DFT results

rock-salt AgCl in Fm-3m / PBEsol / low-frequency dielectric constant 12; vs observed: static permittivity 11.2 (293 K, at 10 kHz)
CsRbPtCl6 in F-43m / PBEsol / low-frequency dielectric constant 6
MgGeO3 in C2/m / PBEsol / low-frequency dielectric constant 14; vs observed: MgGeO3 (Pbca): static permittivity 6.8 (polycrystal, microwave dielectric measurement)
gamma-germanium nitride / PBE / low-frequency dielectric constant 16; vs observed: Ge3N4 (phase not stated): static permittivity 6.5 (film)
Al2N5Sc3 in Immm / PBEsol (remark: doubtful) / low-frequency dielectric constant 54
N2Na3O6P in Imm2 / PBEsol / low-frequency dielectric constant 6
sodium chloride / PBEsol / low-frequency dielectric constant 6; vs observed: static permittivity 5.62 (static)
GaInO3 in R-3 / PBEsol / low-frequency dielectric constant 14